Computed values

r2SCAN+rVV10 predicts that Fe₂SeS₃ (Pmn2₁, #31) has a volume of 14 Å³ per atom.
Measurements on PdHg (P4/mmm) find a volume of 16.95 Å³/atom (diffraction). r2SCAN meta-GGA predicts that PdHg (P4̄3m, #215) (ISPIN = 1) has a volume of 19 Å³ per atom.
r2SCAN+U gives Li₇V₂O₄F₇ (C2, #5) a volume of 10 Å³ per atom.
r2SCAN meta-GGA gives RhSn₄ (R3̄m, #166) a volume of 24 Å³ per atom.
r2SCAN meta-GGA predicts that LaGdO₃ (R3c, #161) has a volume of 16 Å³ per atom.
In experiments on Cu4O3 (I41/amd), the volume is 12.09 Å³/atom (diffraction). r2SCAN+rVV10 gives paramelaconite (Cu₄O₃) a volume of 12 Å³ per atom.
HSEsol gives Cu₂TeS₃ (Cc, #9) a volume of 20 Å³ per atom.
r2SCAN+rVV10 predicts that KHSeO₃ (P1̄, #2) has a volume of 14 Å³ per atom.